DFT results

Task: estimate the SCAN+rVV10 result for a tellurium atom occupying a nickel lattice site (TeNi) in γ-Ni2O4Si (site fraction 1/8).
Answer: M_tot per cell 14 Bohr magnetons and largest single-site spin moment (m_max) 1.678 Bohr magnetons

Q: What does r2SCAN+rVV10 give for orthorhombic NbNi2Rh (001) (space group Pmmn, #59) (4.6 Å thick)?
A: The WF is 4.5 eV.

Task: estimate the HSE06 result for a nitrogen atom occupying an oxygen lattice site (NO) (next to 2 Ta) in trigonal O9Sr3Ta2Ti (space group P-3m1, #164) (with 11.1% nitrogen).
Answer: DOS near EF (about ±0.4 eV) 0.158 states/eV per atom

Task: estimate the PBEsol result for a neutral copper antisite on the molybdenum site (CuMo) in tetragonal CuMo2Ti3 (space group P4/mmm, #123) (periodic cell with 24 atoms).
Answer: DOS near EF (about ±0.4 eV) 1.052 states/eV per atom

Task: estimate the HSE06 result for a neutral vacancy on the aluminum sublattice (VAl) in tetragonal Al2FeMnRh2Ti2 (space group P-4m2, #115) (32-atom supercell, referenced to the pure elements) (remark: doubtful: it includes the strain energy of another functional's geometry).
Answer: defect formation energy 3.6 eV

Q: What does PBEsol give for a manganese atom occupying a molybdenum lattice site (MnMo) (site 2 of 3) in trigonal C2Ga2Mo3Ti (space group P3m1, #156) (site fraction 1/12)?
A: The substitutional energy is 0.1 eV.

Task: estimate the r2SCAN+D3(BJ) result for a sulfur atom occupying a selenium lattice site (SSe) (site 3 of 4) in monoclinic Se2Si (space group P21/c, #14) (site fraction 1/32).
Answer: unit cell dimension a 6.306 angstrom, b-axis lattice constant 16.98 angstrom, c 6.147 angstrom, average distance from the dopant site to its 2 nearest neighbors 2.147 angstrom and relative change in volume per atom -0.472 %

Task: estimate the HISS result for cubic CaLa3Se4 (space group Pm-3m, #221).
Answer: DOS near EF (about ±0.4 eV) 0.408 states/eV per atom

In experiments on Ag2Se4Tl2U (C2/m), a = 14.492, b = 4.23, c = 9.475 Å (100 K, X-ray diffraction, on the paper's own axes).
Q: What does PBEsol give for monoclinic Ag2Se4Tl2U (space group C2/m, #12)?
A: The unit cell dimension a is 14.56 angstrom, the b-axis lattice constant is 4.171 angstrom, the c is 9.369 angstrom, the crystal density is 8.729 g/cc, the mean nearest-neighbor separation is 2.764 angstrom and the angle between the a and c axes of the conventional cell is 128.0 °.

Task: estimate the r²SCAN result for rhombohedral MgSn2 (space group R32, #155) (remark: doubtful).
Answer: DOS near EF (about ±0.4 eV) 0.413 states/eV per atom

Task: estimate the PBEsol result for a vanadium atom occupying a niobium lattice site in 2H-NbS2 (site fraction 1/8) (remark: doubtful: it includes the strain energy of another functional's geometry).
Answer: substitutional energy 0.7 eV

Task: estimate the MACE-MPA-0 (machine-learned potential) result for A15 PtV3.
Answer: compression modulus 198 GPa

Q: What does r²SCAN give for a neutral interstitial fluorine atom (F(i)) in monoclinic ordered Mg0.5Zn0.5O (space group P2/m, #10) (32-atom supercell, referenced to the pure elements)?
A: The defect formation energy is 2.5 eV.

Q: What does PET-OMat-S (machine-learned potential) give for cubic Mn2RuSn (110) (space group F-43m, #216) (6.4 Å thick)?
A: The E_surf is 1.4 J/m^2.

Q: What does PBEsol give for the (100) surface of TiAl3N4 (space group I4/mmm) (8.2 Å film)?
A: The E_surf is 1.5 J/m^2.

Task: estimate the HISS result for tetragonal FOV (100) (space group P41212, #92) (9.2 Å thick) (remark: doubtful: it includes the strain energy of another functional's geometry).
Answer: E_surf 1.2 J/m^2